{"compound": "hexagonal Pd2TeSe", "space_group": "P-6m2", "method": "GGA-PBEsol", "volume [Å³/atom]": 23.3}
{"compound": "monoclinic Ta3NbO10", "space_group": "Pm", "system": "(001)-plane biaxial strain: +3.6%", "method": "PET-MAD-S 1.6 (machine-learned potential)", "volume [Å³/atom]": 19.1}
{"compound": "trigonal Ga2NP", "space_group": "P3m1", "method": "PET-OMat-S (machine-learned potential)", "volume [Å³/atom]": 16.1}
{"compound": "monoclinic PbSi2S", "space_group": "Cm", "method": "rev-vdW-DF2", "volume [Å³/atom]": 24.7}
{"compound": "trigonal InAl7N8", "space_group": "P3m1", "system": "(10-10)-plane biaxial strain: -1%", "method": "MACE-MPA-0+D3(BJ) (machine-learned potential)", "volume [Å³/atom]": 10.8}
{"compound": "orthorhombic PdSn4", "space_group": "Ccce", "method": "SevenNet-l3i5 (machine-learned potential)", "volume [Å³/atom]": 24.8, "experiment": "volume 23.55 Å³/atom (diffraction)"}
{"compound": "HfTiN2", "space_group": "P-6m2", "method": "CHGNet 0.3.0 (machine-learned potential)", "volume [Å³/atom]": 10.7}
{"compound": "trigonal Zn6S5Te", "space_group": "P3m1", "method": "SevenNet-l3i5 (machine-learned potential)", "volume [Å³/atom]": 21.7}
{"compound": "scacchite (MnCl2)", "method": "DFT-LDA", "remark": "not the ground state", "volume [Å³/atom]": 20.1}
{"compound": "tetragonal CoNi4Si10", "space_group": "I4/mmm", "method": "MACE-MPA-0 (machine-learned potential)", "volume [Å³/atom]": 13.3}
{"compound": "orthorhombic SnZrGe2Se8", "space_group": "Pmm2", "method": "PBE+D3(BJ)", "volume [Å³/atom]": 24.0}
{"compound": "Ti3PtSi4", "space_group": "Pm", "system": "+1.5% biaxial strain in the (001) plane", "method": "GGA-PBEsol", "volume [Å³/atom]": 14.6}
{"compound": "Cr3Ta3C4", "space_group": "P-3m1", "system": "at 5 GPa", "method": "MACE-MPA-0 (machine-learned potential)", "volume [Å³/atom]": 11.4}
{"compound": "Ni2Pt2GeSi3", "space_group": "Pm", "system": "at 2.5 GPa", "method": "GGA-PBEsol", "volume [Å³/atom]": 13.6}
{"compound": "Au2Bi", "space_group": "Fd-3m", "system": "at 1 GPa", "method": "rVV10", "volume [Å³/atom]": 22.3, "experiment": "Au2Bi (Fd-3m) at ambient pressure: volume 20.87 Å³/atom (diffraction)"}
{"compound": "tetragonal InVSi2S2", "space_group": "P4mm", "method": "SevenNet-l3i5 (machine-learned potential)", "remark": "doubtful: it relaxed to a cell whose proportions differ from the given one's by over 8%", "volume [Å³/atom]": 16.5}
{"compound": "rhombohedral Sr2BN2Cl", "space_group": "R-3m", "method": "GGA-PBE", "volume [Å³/atom]": 21.2, "experiment": "Sr2BN2Cl (Pnma): volume 19.73 Å³/atom (diffraction)"}
{"compound": "tetragonal Pb2HfZrO6", "space_group": "I4mm", "system": "(110)-plane biaxial strain: -2%", "method": "PET-OMat-S (machine-learned potential)", "volume [Å³/atom]": 14.3}
{"compound": "monoclinic TaSbO5", "space_group": "Pm", "method": "GGA-PBE", "volume [Å³/atom]": 14.1}
{"compound": "monoclinic In2Si2O7", "space_group": "C2/m", "method": "PET-MAD-S 1.6 (machine-learned potential)", "volume [Å³/atom]": 12.0, "experiment": "volume 11.89 Å³/atom (300 K, diffraction)"}
{"compound": "monoclinic MgPt3N3F3", "space_group": "Pm", "system": "(001)-plane biaxial strain: -2%", "method": "DFT-LDA", "volume [Å³/atom]": 12.4}
{"compound": "cubic BaSrHfTiO6", "space_group": "F-43m", "method": "PET-OMAD-S (machine-learned potential)", "volume [Å³/atom]": 13.1}
{"compound": "trigonal AuBiAsF", "space_group": "P3m1", "method": "PBE+D3(BJ)", "remark": "doubtful: the cell's symmetry or starting geometry may have kept it from a lower structure", "volume [Å³/atom]": 24.0}
{"compound": "orthorhombic Mg2Co3Ni3C2", "space_group": "Pmmm", "method": "DFT-LDA", "volume [Å³/atom]": 10.3}